Calculated properties

| crystal | symmetry | case | functional | remark | calculated lowest direct bandgap [eV] | lab value |
|---|---|---|---|---|---|---|
| BaCa2F6(010) slab | Immm | 11.7 Å thin film | HSE06@PBE | - | 7.326 | - |
| Cs2GeCl6 | Fm-3m | (111) surface, 22.8 Å film | DFT-LDA | - | 1.937 | - |
| Al5P3As2(100) slab | Imm2 | 7.9 Å thin film | HSEsol | - | 1.986 | - |
| rock-salt AgBr | Fm-3m | (001) surface, 11.7 Å film | DFT-LDA | - | 1.905 | bulk AgBr (phase not stated): smallest direct gap 4.44 eV (4.2 K, exciton peak plus binding energy, optical absorption) |
| rhombohedral antimony selenide | R-3m | two-dimensional crystal, 1L | DFT-LDA | - | 0.853 | bulk Sb2Se3 (Pnma): smallest direct gap 1.22 eV |
| lanthanum copper oxyselenide(100) slab | P4/nmm | 6.0 Å thin film | LAK | - | 1.161 | bulk LaCuOSe (P4/nmm): band gap 2.82 eV |
| GaAl4P3Sb2(11-20) slab | R3m | 4.1 Å thin film | GGA-PBE | - | 1.829 | - |
| BiSb3Se2Te4(010) slab | Cm | 4.2 Å thin film | r2SCAN+D4 | - | 1.538 | - |
| Sn2GeSe6 | C2/m | - | PBE+D3(BJ) | doubtful: the gap is so narrow that the bands may be crossed or inverted | 0.179 | - |
| wurtzite magnesium selenide | - | - | HSE06@PBE | - | 3.566 | MgSe (zinc blende, F-43m): band gap 4.05 eV (300 K) |
| wurtzite zinc telluride(11-20) slab | P6_3mc | 10.7 Å thin film | HSE06@PBE | - | 2.823 | ZnTe (P63mc): optical gap 3.13 eV (nanostructure, 1.5 nm, (11-20) face, UV-Vis absorption) |
| ferroelectric sodium nitrite(010) slab | - | 8.2 Å thin film | HSE06@PBE | - | 3.766 | bulk NaNO2 (Imm2): optical gap 3.22 eV (77 K, optical absorption onset) |